{"compound": "RhPt₈Pd₂", "space_group": "No. 12", "method": "PBEsol", "energy of formation [eV per atom]": -0.02}
{"compound": "TaWSi₄(110)", "space_group": "No. 123", "system": "thickness t = 9.1 Å", "method": "MS0", "density of states within about 0.2 eV of the Fermi level [states/eV per atom]": 0.589}
{"compound": "Ta₃Mo₂Rh", "system": "(010) slab, roughly 13 Å in thickness, a {110} face of the cubic parent, outermost molybdenum substituted with tungsten", "method": "r2SCAN", "work function [eV]": 4.86}
{"compound": "Nb2Ni7", "space_group": "C2/m", "system": "(001) surface, 11.7 Å film", "method": "r2SCAN", "surface energy [J/m²]": 2.58}
{"compound": "beta-GaN", "system": "Br substituting for N (BrN), on 1 of 16 sublattice sites", "method": "r2SCAN", "remark": "doubtful: the moment doesn't fit the electron count, so bands are partly filled on this k-mesh", "calculated widest gap near the Fermi level [eV]": 1.210, "calculated gap between filled and empty levels [eV]": 0.000, "observed": "undoped GaN (zinc blende, F-43m): band gap = 3.28 eV (direct)"}
{"compound": "SnSi₂Ge₃", "space_group": "No. 186", "system": "neutral vacancy on the Si sublattice (VSi) (site 2 of 2), cell size N_atoms = 36", "method": "r2SCAN", "remark": "doubtful", "net spin moment of the cell [μB]": 0.375, "largest spin moment on one atom [μB]": 0.039}
{"compound": "Zr3FeCu", "space_group": "C2/m", "system": "(100) surface, 15.7 Å film", "method": "r2SCAN", "density of states within about 0.2 eV of the Fermi level [states/eV per atom]": 0.912}
{"compound": "In₅Cl₃I₂(010)", "space_group": "No. 12", "system": "thickness t = 7.2 Å", "method": "PBEsol", "remark": "doubtful: the cell's symmetry or starting geometry may have kept it from a lower structure", "ionization potential [eV]": 5.12}
{"compound": "Ba₂In₂O₅", "space_group": "No. 25", "system": "neutral interstitial H (Hᵢ), 36-atom supercell, elemental reference states", "method": "HSE06", "remark": "doubtful: it includes the strain energy of another functional's geometry", "defect formation energy [eV]": -0.43}
{"compound": "SnO₂", "space_group": "No. 1", "system": "N substituting for O (NO) (site 6 of 8), x_N = 6.25%", "method": "PBEsol", "net spin moment of the cell [μB]": 1, "largest spin moment on one atom [μB]": 0.611}
{"compound": "KBrF4", "space_group": "I4/mcm", "system": "Na substituting for K, 1 in 4", "method": "WC", "remark": "doubtful: it includes the strain energy of another functional's geometry", "substitution energy [eV]": 0.56}
{"compound": "In₃AlSb₄", "space_group": "No. 160", "system": "Si substituting for Sb (SiSb) (site 4 of 4), on 1 of 16 sublattice sites", "method": "PBEsol", "substitution energy [eV]": 0.91}
{"compound": "Ti₄AuZn", "space_group": "No. 123", "method": "TM", "density of states within about 0.2 eV of the Fermi level [states/eV per atom]": 0.650}
{"compound": "CuBS₂", "space_group": "No. 122", "system": "Mo substituting for Cu (MoCu), on 1 of 10 sublattice sites", "method": "revPBE0", "remark": "doubtful: the run may have ended in a false, metastable or unconverged electronic or spin state", "calculated widest gap near the Fermi level [eV]": 1.010, "calculated gap between filled and empty levels [eV]": 0.000, "observed": "CuBS2 (I-42d): optical gap = 3.61 eV (at an unstated temperature, by diffuse reflectance, on a powder)"}
{"compound": "ScVO₄(010)", "space_group": "No. 13", "system": "thickness t = 15.6 Å", "method": "PBEsol", "calculated band gap [eV]": 2.02, "observed": "bulk ScVO4 (I41/amd): optical gap = 3.49 eV (77 K, lowest band of the luminescence excitation spectrum)"}
{"compound": "Nb₂WMo", "space_group": "No. 123", "system": "neutral W-on-Mo antisite defect (WMo), cell size N_atoms = 32", "method": "HISS", "density of states within about 0.4 eV of the Fermi level [states/eV per atom]": 0.636}